Simulation summary

We ran GGA-PBE on orthorhombic Ca3F8Mg (space group Cmmm) ((010) biaxial strain, ε = -1%) and found that its a-axis length is 7.483 Å, its unit-cell edge length b is 10.85 Å, its lattice parameter c is 3.805 Å, its ρ is 3.189 g/cm3, its ⟨d_NN⟩ is 2.259 Å and its min. Mg–1NN distance is 2.194 Å.

When orthorhombic B2C2FeLu2 (space group Ibam) is calculated with GGA-PBE, the a-axis length is 7.648 Å, the unit-cell edge length b is 9.645 Å and the lattice parameter c is 5.044 Å.

We ran GGA-PBEsol on hexagonal Ag3Ni2Sr (space group P6/mmm) ((0001) biaxial strain, ε = +1%) and found that its a-axis length is 5.507 Å, its lattice parameter c is 4.148 Å, its ρ is 8.059 g/cm3, its ⟨d_NN⟩ is 2.707 Å, its min. Sr–1NN distance is 3.179 Å and its maximum first-shell bond length around strontium is 3.447 Å.

When FeB-type SiZr ((001) biaxial strain, ε = -0.8%) is calculated with GGA-PBEsol, the a-axis length is 6.893 Å, the unit-cell edge length b is 3.745 Å, the lattice parameter c is 5.301 Å, the ρ is 5.792 g/cm3, the ⟨d_NN⟩ is 2.574 Å and the min. Si–1NN distance is 2.446 Å. Measurements on SiZr (Pnma) find a = 6.993, b = 3.784, c = 5.3 Å (powder, Debye-Scherrer XRD, on the paper's own axes). Measurements on unstrained SiZr (B27 orthorhombic, Pnma) find a density of 5.56 g/cm³.

When orthorhombic B4Fe2Mo (space group Immm) (uniaxial [001] strain of -0.75%) is calculated with GGA-PBEsol, the a-axis length is 2.965 Å, the unit-cell edge length b is 3.072 Å, the lattice parameter c is 12.41 Å, the ρ is 7.370 g/cm3, the ⟨d_NN⟩ is 1.925 Å and the min. Mo–1NN distance is 2.325 Å. As measured, B4Fe2Mo (Immm) has a = 2.987, b = 3.097, c = 12.75 Å (single crystal, 293 K, single-crystal X-ray diffraction, on the paper's own axes).

We ran PBE+U on trigonal CaF6NaNi (space group P-31c) and found that its a-axis length is 5.468 Å and its lattice parameter c is 9.513 Å.

When rhombohedral N4NbTi2V (space group R3m) is calculated with GGA-PBEsol, the a-axis length is 2.978 Å, the lattice parameter c is 29.33 Å, the ρ is 6.536 g/cm3, the ⟨d_NN⟩ is 2.088 Å, the min. N–1NN distance is 2.051 Å and the maximum first-shell bond length around nitrogen is 2.186 Å.

When tetragonal ordered Hf0.5Zr0.5O2 (space group I41/a) (uniaxial [001] strain of +1.6%) is calculated with GGA-PBE, the a-axis length is 5.101 Å, the lattice parameter c is 10.69 Å, the ρ is 7.971 g/cm3, the ⟨d_NN⟩ is 2.069 Å, the min. O–1NN distance is 2.069 Å and the maximum first-shell bond length around oxygen is 2.071 Å.

When cubic CoSe2 (space group Pa-3) (+1% uniaxial strain along [111]) is calculated with GGA-PBEsol, the a-axis length is 5.744 Å, the ρ is 7.600 g/cm3, the ⟨d_NN⟩ is 2.370 Å, the min. Se–1NN distance is 2.366 Å, the maximum first-shell bond length around selenium is 2.582 Å and the average Poisson strain is -0.268 %. Experiment gives unstrained CoSe2 (Pa-3) a density of 7.1618 g/cm³ (300 K). Experiment gives unstrained CoSe2 (pyrite, Pa-3) a = 5.861 Å.

When BaAg2SnS4 (space group I222) (+0.5% biaxial strain in the (001) plane) is calculated with r²SCAN, the a-axis length is 6.883 Å, the unit-cell edge length b is 7.269 Å, the lattice parameter c is 8.153 Å, the ρ is 4.885 g/cm3, the ⟨d_NN⟩ is 2.537 Å and the min. S–1NN distance is 2.408 Å. Experimentally, BaAg2SnS4 (I222) has a = 6.885, b = 7.122, c = 8.136 Å (single crystal, single-crystal X-ray diffraction, on the paper's own axes). Experimentally, unstrained BaAg2SnS4 (orthorhombic, I222) has a density of 5.022 g/cm³ (X-ray density).

When monoclinic Fe3Na3O8Te (space group C2/m) is calculated with PBE+U, the a-axis length is 10.99 Å, the unit-cell edge length b is 6.225 Å, the lattice parameter c is 6.600 Å and the β (conventional cell) is 123.1 degrees.

When orthorhombic ordered W0.5Mo0.5 (space group Cmmm) is calculated with LDA, the a-axis length is 3.129 Å, the unit-cell edge length b is 4.420 Å, the lattice parameter c is 4.432 Å, the ρ is 15.16 g/cm3, the ⟨d_NN⟩ is 2.708 Å and the min. Mo–1NN distance is 2.708 Å.

We ran GGA-PBEsol on monoclinic ordered Sn0.25Si0.75O2 (space group C2/m) ((010) biaxial strain, ε = -1%) and found that its a-axis length is 8.490 Å, its unit-cell edge length b is 5.716 Å, its lattice parameter c is 4.315 Å, its ρ is 5.251 g/cm3, its ⟨d_NN⟩ is 1.802 Å and its min. O–1NN distance is 1.763 Å.

When orthorhombic O4SiTi (space group Cmmm) ((001) biaxial strain, ε = +2%) is calculated with GGA-PBE, the a-axis length is 6.421 Å, the unit-cell edge length b is 6.487 Å, the lattice parameter c is 2.776 Å, the ρ is 4.018 g/cm3, the ⟨d_NN⟩ is 1.853 Å and the min. O–1NN distance is 1.814 Å.

When rhombohedral ordered Ga0.5Al1.5O3 (space group R3) is calculated with LDA, the a-axis length is 4.795 Å, the lattice parameter c is 13.01 Å, the ρ is 4.741 g/cm3 and the ⟨d_NN⟩ is 1.859 Å.

When orthorhombic InLi3Se2 (space group Cmme) is calculated with GGA-PBEsol, the a-axis length is 7.341 Å, the unit-cell edge length b is 9.514 Å, the lattice parameter c is 10.04 Å, the ρ is 2.781 g/cm3 and the ⟨d_NN⟩ is 2.481 Å.

We ran GGA-PBE on RuCoP3 (space group P-4c2) and found that its a-axis length is 5.150 Å and its lattice parameter c is 10.26 Å.

We ran GGA-PBEsol on hexagonal Cu5W (space group P6322) and found that its a-axis length is 4.451 Å, its lattice parameter c is 8.540 Å, its ρ is 11.37 g/cm3, its ⟨d_NN⟩ is 2.556 Å, its min. Cu–1NN distance is 2.542 Å and its maximum first-shell bond length around copper is 2.604 Å.

We ran PBE+D3(BJ) on WMoSe4 (space group P-6m2) (-0.75% biaxial strain in the (0001) plane) and found that its a-axis length is 3.255 Å, its lattice parameter c is 12.80 Å, its ρ is 8.425 g/cm3, its ⟨d_NN⟩ is 2.527 Å, its min. Se–1NN distance is 2.523 Å and its maximum first-shell bond length around selenium is 2.532 Å.

When monoclinic ClMn2P (space group Cm) ((001) biaxial strain, ε = +2.4%) is calculated with GGA-PBEsol, the a-axis length is 5.227 Å, the unit-cell edge length b is 3.028 Å, the lattice parameter c is 7.599 Å, the ρ is 4.868 g/cm3, the ⟨d_NN⟩ is 2.248 Å and the min. P–1NN distance is 2.204 Å.

We ran GGA-PBE on monoclinic Nb3O8Ti (space group C2/m) and found that its a-axis length is 9.714 Å, its unit-cell edge length b is 5.954 Å, its lattice parameter c is 4.853 Å, its ρ is 5.379 g/cm3, its ⟨d_NN⟩ is 2.027 Å and its β (conventional cell) is 90.75 degrees.

We ran GGA-PBE on rhombohedral C5Hf2NbTi2 (space group R3m) and found that its a-axis length is 3.183 Å, its lattice parameter c is 38.82 Å, its ρ is 8.860 g/cm3, its ⟨d_NN⟩ is 2.229 Å, its min. C–1NN distance is 2.203 Å and its maximum first-shell bond length around carbon is 2.305 Å.

We ran GGA-PBEsol on FePd (space group Pm-3m) (at 4.5 GPa) (remark: not the ground state) and found that its a-axis length is 2.977 Å, its ρ is 10.21 g/cm3, its ⟨d_NN⟩ is 2.578 Å, its min. Fe–1NN distance is 2.578 Å, its maximum first-shell bond length around iron is 2.578 Å and its relative volume change is -2.269 %.

We ran GGA-PBEsol on PtNiGe (space group P63/mmc) and found that its a-axis length is 4.086 Å, its lattice parameter c is 5.484 Å, its ρ is 13.67 g/cm3 and its ⟨d_NN⟩ is 2.482 Å.

We ran GGA-PBEsol on cubic Fe4ScY (space group F-43m) and found that its a-axis length is 6.984 Å, its ρ is 6.964 g/cm3 and its ⟨d_NN⟩ is 2.605 Å.

We ran GGA-PBEsol on Hf4Co7Ge6 (space group Im-3m) (at 7.5 GPa) and found that its a-axis length is 7.648 Å, its ρ is 11.60 g/cm3, its ⟨d_NN⟩ is 2.453 Å, its min. Co–1NN distance is 2.372 Å, its maximum first-shell bond length around cobalt is 2.420 Å and its relative volume change is -3.514 %.

We ran PBE+D3(BJ) on rhombohedral CdS3Sn (space group R3m) (uniaxial [1-100] strain of -1.5%) and found that its a-axis length is 3.807 Å, its lattice parameter c is 25.46 Å, its ρ is 5.048 g/cm3, its ⟨d_NN⟩ is 2.554 Å, its min. S–1NN distance is 2.456 Å and its maximum first-shell bond length around sulfur is 3.096 Å.

When rhombohedral C2NbY (space group R-3m) is calculated with GGA-PBEsol, the a-axis length is 3.278 Å, the lattice parameter c is 16.63 Å, the ρ is 6.627 g/cm3 and the ⟨d_NN⟩ is 2.299 Å.

We ran GGA-PBE on CdTe (uniaxial [111] strain of -1.5%) and found that its a-axis length is 6.604 Å, its ρ is 5.536 g/cm3, its ⟨d_NN⟩ is 2.851 Å, its min. Te–1NN distance is 2.851 Å, its maximum first-shell bond length around tellurium is 2.863 Å and its average Poisson strain is 0.421 %. As measured, unstrained CdTe (cubic, F-43m) has a density of 5.87 g/cm³ (300 K). As measured, unstrained CdTe (zincblende, F-43m) has a = 6.481 Å (300 K).

We ran GGA-PBEsol on tetragonal O6Sr2TiZr (space group P4/mmm) (under an applied pressure of 4.5 GPa) and found that its a-axis length is 4.002 Å, its lattice parameter c is 7.937 Å, its ρ is 5.360 g/cm3, its ⟨d_NN⟩ is 2.118 Å and its average nearest-neighbor distance at the 12-coordinate Sr site is 2.823 Å.

We ran PBE+U on tetragonal Co2O4Zr (space group P41) and found that its a-axis length is 6.221 Å and its lattice parameter c is 8.719 Å.

When orthorhombic AlMnO4Tl2 (space group Imma) is calculated with PBE+U, the a-axis length is 6.332 Å, the unit-cell edge length b is 7.172 Å and the lattice parameter c is 9.442 Å.